Calculated properties

1. cuprite red copper oxide: HSE06 calculated band gap 1.96 eV [experiment: band gap = 2.17 eV]
2. orthorhombic titanium(IV) oxide [Pnma], (001)-oriented surface, 18.0 Å thick film: PBEsol calculated band gap 2.69 eV [experiment: bulk TiO2 (phase not stated): band gap = 3.2 eV (bulk)]
3. SnSSe [C2/m], sheet, 1 layer: GLLB-SC calculated band gap 1.87 eV [experiment: SnSSe (alloy, P-3m1): band gap = 1.59 eV (nanostructure, diffuse reflectance)]
4. ilmenite cadmium metastannate [R-3]: PBE0@PBE calculated band gap 3.40 eV [experiment: band gap = 3.07 eV (ilmenite)]
5. rock-salt NaCl [Fm-3m], (110) surface, 6.0 Å film: HSE06@PBE calculated band gap 5.29 eV [experiment: bulk NaCl (Fm-3m): band gap = 8.6 eV (298 K)]
6. CoAl, (110) film, about 8 Å thick, with Pt for the outermost Al: PBE calculated band gap 0.00 eV
7. monoclinic Hf2Nb4B3C2 [C2]: LDA calculated band gap 0.00 eV
8. orthorhombic CsLaSi4 [C2221], (110)-oriented surface, 6.7 Å thick film: PBEsol calculated band gap 0.00 eV
9. monoclinic Ga2Al3NP4 [Cm], (010)-oriented surface, 7.4 Å thick film: HSE06@PBE calculated band gap 2.26 eV
10. monoclinic LuGaO3 [C2/m], (001)-oriented surface, 11.9 Å thick film: HSE06 calculated band gap 3.23 eV
11. hexagonal NbCu [P63/mmc], (11-20)-oriented surface, 4.0 Å thick film: PBE calculated band gap 0.00 eV
12. rhombohedral InGaNAs [R3m], (11-20)-oriented surface, 5.6 Å thick film: PBE calculated band gap 0.17 eV
13. rhombohedral LiInAg6O4 [R-3m]: HSE06@PBE calculated band gap 1.35 eV
14. monoclinic PtPdSe4 [P21/c], (010)-oriented surface, 11.6 Å thick film: LDA calculated band gap 0.00 eV
15. orthorhombic In3Ga2As5 [Imm2]: PBE0 calculated band gap 1.22 eV
16. TiNiGeSi [Pmn21], (100) surface, 7.6 Å film: PBEsol calculated band gap 0.00 eV
17. Hf4Se3S5, 2D form: HSEsol calculated band gap 1.35 eV
18. In12TeSe10S, 2D form: PW91 calculated band gap 1.74 eV
19. rhombohedral MoAsI [R3m], 2D form, 1 ML: PBE+D3(BJ) calculated band gap 0.31 eV
20. orthorhombic InGaAlAs3 [Imm2]: HSE06@PBE calculated band gap 1.19 eV
21. tetragonal Pd2CoCuIn8 [P422]: revPBE calculated band gap 0.00 eV
22. tetragonal Ba4In2S5Te2 [P4/mbm], (100)-oriented surface, 8.5 Å thick film: PBE0@PBE calculated band gap 3.66 eV
23. marcasite ferrous disulfide [Pnnm], (010)-oriented surface, 13.5 Å thick film: HSE06 (remark: doubtful) calculated band gap 1.42 eV
24. orthorhombic SnSiO4 [Pnc2]: PBE0@PBE calculated band gap 5.03 eV